compound	space group	functional	isotropic shear modulus [GPa]	isotropic Young's modulus [GPa]	isotropic Poisson's ratio	elastic constant C11 [GPa]	elastic constant C12 [GPa]	elastic constant C13 [GPa]	expt.
wolframite-type magnesium wolframate	-	vdW-DF2	55.3	145	0.314	206	84.4	88.1	-
antifluorite dimagnesium germanide	-	LAK	50.8	116	0.146	122	21.0	21.0	shear modulus = 46.9 GPa (single crystal, isotropic average of measured single-crystal elastic constants), C11 = 118 GPa (single crystal, 298 K, adiabatic), C12 = 23 GPa (single crystal, 298 K, adiabatic)
kosmochlor (NaCrSi2O6)	-	vdW-DF-cx	72.7	182	0.251	224	89.8	58.1	-
alpha-zirconium tungstate	-	rev-vdW-DF2	30.0	81.4	0.355	145	68.0	68.0	C11 = 127.6 GPa (alpha, cubic, single crystal, 300 K, pulse-echo ultrasound), C12 = 75.5 GPa (0 K, resonant ultrasound)
rock-salt europium monotelluride	-	PBE0	23.0	56.6	0.229	85.7	9.4	9.4	C11 = 93.6 GPa (77.6 K), C12 = 6.7 GPa (single crystal, 77.6 K, ultrasonic velocities)
indium orthoniobate	P2/c, monoclinic	RPBE	52.5	141	0.342	224	114	123	-
CsCl-type caesium iodide	Pm-3m, cubic	BEEF-vdW	5.47	13.6	0.248	19.8	3.6	3.6	shear modulus = 7.1 GPa (cubic, 293 K, polycrystal average from single-crystal data), Young's modulus = 18 GPa (cubic, 293 K, polycrystal average from single-crystal data), Poisson's ratio = 0.256 (CsCl type, 300 K, Hill average of measured single-crystal constants, ultrasonic pulse), C11 = 24.5 GPa (CsCl type, single crystal, 298 K), C12 = 6.7 GPa (300 K)
MnV2O4	Fd-3m	MS2	53.4	145	0.361	223	150	150	-
post-perovskite calcium iridate	-	vdW-DF3-opt2	76.2	199	0.307	383	105	81.3	-
dicalcium ferrite	Pnma, orthorhombic	vdW-DF2	47.0	124	0.319	178	86.0	77.6	-
MgCr2O4	Cmcm	r2SCAN+rVV10	109	279	0.278	401	130	81.8	-
rock-salt NaCl	Fm-3m, cubic	revTPSS	15.2	37.6	0.239	51.5	10.2	10.2	shear modulus = 14.7 GPa, Young's modulus = 40 GPa (polycrystal, hot forged), Poisson's ratio = 0.248 (treated as isotropic solid), C11 = 49.6 GPa (300 K), C12 = 12.88 GPa (cubic, single crystal, 298 K)
BaMn2P2	I4/mmm, tetragonal	PBE+D3	52.2	132	0.264	152	77.4	66.1	-
ThMn12-type titanium dodecaberyllide	-	MS2	140	310	0.104	364	-0.9	34.3	shear modulus = 128 GPa (D2b), Young's modulus = 282 GPa (D2b), Poisson's ratio = 0.099 (D2b)
mullite-type BiMn2O5	-	BLYP	64.7	164	0.270	139	90.4	61.6	-
rock-salt stannous telluride	-	SCAN	30.6	74.2	0.213	126	1.5	1.5	shear modulus = 19.7 GPa (ultrasonic pulse echo), Young's modulus = 51.2 GPa (ultrasonic pulse echo), Poisson's ratio = 0.3 (ultrasonic pulse echo), C11 = 109.3 GPa (298 K), C12 = 7.5 GPa (298 K)